Simulation summary

- wurtzite zinc oxide, -2% isotropic strain within the (10-10) plane: DFT-HSE06 (remark: without LO-TO splitting) maximum zone-center phonon frequency (no LO-TO splitting) 557 1/cm; vs expt.: ZnO (P63mc): highest zone-centre phonon 552 cm⁻¹ (the silent B1 mode, at 10 K, by inelastic neutron scattering, on a single crystal)
- orthorhombic CaLaPdZn$_{2}$ (space group Imm2), +2.4% biaxial strain parallel to (100), zero out-of-plane strain: DFT-r2SCAN (remark: without LO-TO splitting) maximum zone-center phonon frequency (no LO-TO splitting) 203 1/cm
- orthorhombic AgNCO (space group Cmcm): MACE-MPA-0+D3(BJ) (machine-learned potential) (remark: without LO-TO splitting) maximum zone-center phonon frequency (no LO-TO splitting) 2036 1/cm
- rhombohedral TiVMo$_{2}$O$_{6}$ (space group R3), +2.4% isotropic strain within the (0001) plane: PET-OMat-S (machine-learned potential) (remark: without LO-TO splitting) maximum zone-center phonon frequency (no LO-TO splitting) 596 1/cm
- trigonal Ti$_{4}$S$_{5}$Te$_{3}$ (space group P3m1), under uniaxial strain of +2.4% in the [11-20] direction: r2SCAN+D3(BJ) (remark: without LO-TO splitting) maximum zone-center phonon frequency (no LO-TO splitting) 364 1/cm
- cubic YPd$_{2}$Sn (space group Fm-3m): DFT-r2SCAN (remark: without LO-TO splitting) maximum zone-center phonon frequency (no LO-TO splitting) 171 1/cm
- trigonal AsSCl (space group P3m1): PET-MAD-S 1.6+D3(BJ) (machine-learned potential) (remark: without LO-TO splitting) maximum zone-center phonon frequency (no LO-TO splitting) 337 1/cm
- monoclinic GaAl$_{2}$N$_{2}$P (space group P2$_{1}$): DFT-r2SCAN (remark: without LO-TO splitting) maximum zone-center phonon frequency (no LO-TO splitting) 679 1/cm